{"formula": "V6Sn2O", "sg": "P-3m1", "case": "on the lattice of Ti6Sn2O", "xc": "GGA-PBEsol", "density of states within about 0.2 eV of the Fermi level [states/eV per atom]": 0.795}
{"formula": "Cs2LiWF6", "sg": "Fm-3m", "xc": "r2SCAN+D3(BJ)+SOC", "density of states within about 0.2 eV of the Fermi level [states/eV per atom]": 1.060}
{"formula": "ScTiCuGa", "sg": "P4mm", "xc": "LAK", "density of states within about 0.2 eV of the Fermi level [states/eV per atom]": 0.856, "mean Fermi velocity [10⁵ m/s]": 1.909}
{"formula": "MgYScAl", "sg": "F-43m, no. 216", "xc": "OFR2", "density of states within about 0.2 eV of the Fermi level [states/eV per atom]": 0.616, "mean Fermi velocity [10⁵ m/s]": 3.382}
{"formula": "AgTlSe₂", "sg": "R-3m, no. 166", "case": "(11-20)-plane biaxial strain: +2.4%", "xc": "WC", "density of states within about 0.2 eV of the Fermi level [states/eV per atom]": 0.644, "mean Fermi velocity [10⁵ m/s]": 5.334, "mean in-plane stress, positive in tension [GPa]": 1.843}
{"formula": "Cu₂STe", "sg": "R3m, no. 160", "xc": "r²SCAN", "density of states within about 0.2 eV of the Fermi level [states/eV per atom]": 0.798, "mean Fermi velocity [10⁵ m/s]": 4.623}
{"formula": "CoRuAg", "sg": "I4mm, no. 107", "xc": "TPSS", "density of states within about 0.2 eV of the Fermi level [states/eV per atom]": 1.145, "mean Fermi velocity [10⁵ m/s]": 2.875, "spin polarisation near the Fermi level [%]": -2.81, "largest spin moment on one atom [μB]": 1.127}
{"formula": "Co₂NiGe₂", "sg": "R3m, no. 160", "xc": "AM05", "density of states within about 0.2 eV of the Fermi level [states/eV per atom]": 0.496}
{"formula": "WMoRuPt", "sg": "Pmmm, no. 47", "xc": "GGA-PBEsol", "density of states within about 0.2 eV of the Fermi level [states/eV per atom]": 0.569, "mean Fermi velocity [10⁵ m/s]": 5.790, "shear modulus (Hill average) [GPa]": 177.6, "Young's modulus (Hill average) [GPa]": 450.4, "Poisson's ratio (Hill average)": 0.268, "longitudinal speed of sound in a polycrystal [km/s]": 5.863}
{"formula": "V₄AlMo₃", "sg": "Fmmm, no. 69", "xc": "GGA-PBEsol", "density of states within about 0.2 eV of the Fermi level [states/eV per atom]": 0.757, "shear modulus (Hill average) [GPa]": 82.02, "Young's modulus (Hill average) [GPa]": 218.7, "Poisson's ratio (Hill average)": 0.333, "longitudinal speed of sound in a polycrystal [km/s]": 6.543, "transverse speed of sound in a polycrystal [km/s]": 3.271}
{"formula": "TiHfCAs", "sg": "P6₃mc, no. 186", "xc": "LDA", "density of states within about 0.2 eV of the Fermi level [states/eV per atom]": 0.650}
{"formula": "Ir₂CoNi", "sg": "C2/m, no. 12", "case": "+0.75% [100] uniaxial strain", "xc": "LDA", "density of states within about 0.2 eV of the Fermi level [states/eV per atom]": 1.524, "mean Fermi velocity [10⁵ m/s]": 3.034, "spin polarisation near the Fermi level [%]": -10.37, "largest spin moment on one atom [μB]": 1.400}
{"formula": "NbIr₂Ga", "sg": "I4/mmm, no. 139", "xc": "r²SCAN", "density of states within about 0.2 eV of the Fermi level [states/eV per atom]": 0.268, "mean Fermi velocity [10⁵ m/s]": 4.221}
{"formula": "CdTiTa", "sg": "P4/nmm, no. 129", "xc": "r²SCAN", "density of states within about 0.2 eV of the Fermi level [states/eV per atom]": 0.688, "Drude plasma energy (mean over directions) [eV]": 3.627, "Drude plasma energy (in the basal plane) [eV]": 4.282, "Drude plasma energy (along c) [eV]": 1.674, "resistivity times mean free path, ρλ (mean over directions) [10⁻¹⁶ Ω m²]": 15.98, "resistivity times mean free path, ρλ (in the basal plane) [10⁻¹⁶ Ω m²]": 11.56}
{"formula": "Y₃Au₂In", "sg": "P4/mmm, no. 123", "xc": "GGA-PBEsol", "density of states within about 0.2 eV of the Fermi level [states/eV per atom]": 0.664, "shear modulus (Hill average) [GPa]": 32.24, "Young's modulus (Hill average) [GPa]": 85.40, "elastic constant C11 [GPa]": 111.4, "elastic constant C12 [GPa]": 63.27, "elastic constant C13 [GPa]": 68.44}
{"formula": "L12 TaIr₃", "sg": "Pm-3m, no. 221", "case": "2 GPa", "xc": "rMS-RPBEl", "density of states within about 0.2 eV of the Fermi level [states/eV per atom]": 0.337, "mean Fermi velocity [10⁵ m/s]": 6.377}
{"formula": "B2Al2P3Sb", "sg": "R3m", "xc": "HSE", "density of states within about 0.2 eV of the Fermi level [states/eV per atom]": 0.188}
{"formula": "ZrNi₅As", "sg": "P4/mmm, no. 123", "xc": "r²SCAN", "density of states within about 0.2 eV of the Fermi level [states/eV per atom]": 0.467}
{"formula": "LuSi2", "sg": "I41/amd", "xc": "WC", "density of states within about 0.2 eV of the Fermi level [states/eV per atom]": 0.345}
{"formula": "Ca₃AlO", "sg": "Pm-3m, no. 221", "case": "+0.5% [110] uniaxial strain", "xc": "AM05", "density of states within about 0.2 eV of the Fermi level [states/eV per atom]": 0.702}
{"formula": "Ti₃Zn₂In", "sg": "P4/mmm, no. 123", "xc": "HSEsol", "density of states within about 0.2 eV of the Fermi level [states/eV per atom]": 0.747}
{"formula": "ScMnNiPt", "sg": "F-43m, no. 216", "case": "using the ScMnRhPt cell parameters", "xc": "r2SCAN+SOC", "density of states within about 0.2 eV of the Fermi level [states/eV per atom]": 0.641, "largest spin moment on one atom [μB]": 4.117, "largest orbital moment on one atom, in size [μB]": 0.048}
{"formula": "Y₃PtZn₂", "sg": "P-3m1, no. 164", "xc": "optB86b-vdW", "density of states within about 0.2 eV of the Fermi level [states/eV per atom]": 0.588}
{"formula": "α-Co", "sg": "P6₃/mmc, no. 194", "case": "[1-100], [0001] shear strain component = +1.5%", "xc": "rMS-RPBEl", "density of states within about 0.2 eV of the Fermi level [states/eV per atom]": 0.837, "mean Fermi velocity [10⁵ m/s]": 3.520, "spin polarisation near the Fermi level [%]": -66.20, "largest spin moment on one atom [μB]": 1.720, "energy relative to the unstrained cell [meV/atom]": 0.707, "shear stress [GPa]": 1.462, "lab value": "unstrained Co (P63/mmc): ordered moment = 1.71 μB (powder, for Co)"}